First-principles data

DFT (PBEsol) predicts that Sc3GaN (Pm-3m, no. 221) has a Drude plasma energy (mean over directions) of 3.099 eV, a resistivity times mean free path, ρλ (mean over directions) of 19.26 10⁻¹⁶ Ω m², a Poisson's ratio (Hill average) of 0.190, a longitudinal speed of sound in a polycrystal of 7.417 km/s, a transverse speed of sound in a polycrystal of 4.589 km/s and an elastic Debye temperature of 594.3 K.
r2SCAN meta-GGA predicts that Ba3Sr4O7 (Immm, no. 71) (-2.4% uniaxial strain along [001]) has a static dielectric constant of 44.0.
HSE06 hybrid DFT gives WB2 (Pmmn) (remark: doubtful: it includes the strain energy of another functional's geometry) a formation energy of -0.36 eV per atom.
MACE-MPA-0+D3(BJ) (machine-learned potential) gives CaAgSeCl (R-3m, no. 166) an elastic constant C44 of 20.04 GPa and a Poisson's ratio (Hill average) of 0.308.
DFT-LDA gives YScCu (P4/nmm) a density of states within about 0.2 eV of the Fermi level of 1.264 states/eV per atom.
r2SCAN meta-GGA gives γ-P3N5 a volume of 9.3 Å³ per atom. In experiments on it, the volume is 9.25 Å³/atom (diffraction).
PET-OMAD-S (machine-learned potential) predicts that Pt6CdAg3 (Pm) (+0.75% biaxial strain in the (010) plane) (remark: without LO-TO splitting) has a highest zone-center phonon frequency of 210 cm⁻¹.
LDA (VWN) gives Zr2S3Te (P3m1, no. 156) a density of states within about 0.2 eV of the Fermi level of 0.253 states/eV per atom.
r2SCAN+SOC predicts that Ag3As (Pm-3m, no. 221) has a volume of 30.3 Å³ per atom.
DFT (PBEsol) predicts that CdNiC2O6 (R-3, no. 148) (-2% biaxial strain in the (0001) plane) has a volume of 9.9 Å³ per atom.
DFT-LDA predicts that SiGeS2Se2 (P2_1, no. 4) has a formation energy of -0.41 eV per atom.
PBEsol+D3 gives Cd4MgS4Se (R3m) (+0.8% biaxial strain in the (11-20) plane) an energy relative to the unstrained cell of 0.844 meV/atom and a mean in-plane stress, positive in tension of 0.704 GPa.
r2SCAN meta-GGA predicts that Ca2Pd3In (R-3m, no. 166) has a volume of 20.3 Å³ per atom.
DFT (PBEsol) predicts that Al2LaCu (F-43m, no. 216) (remark: doubtful: the cell is unstable against strain in DFT) has an elastic constant C11 of 108.5 GPa, an elastic constant C12 of 57.11 GPa and an elastic constant C44 of -18.41 GPa.
WC gives fct FePt a net magnetic moment of 1.63 μB per atom. In experiments on FePt (P4/mmm), the net moment is 1.7 μB/atom.
DFT (PBEsol) gives MgZrNi2 (Fm-3m, no. 225) a density of states within about 0.2 eV of the Fermi level of 0.707 states/eV per atom, a mean Fermi velocity of 4.599 10⁵ m/s, a Drude plasma energy (mean over directions) of 5.220 eV and a resistivity times mean free path, ρλ (mean over directions) of 8.766 10⁻¹⁶ Ω m².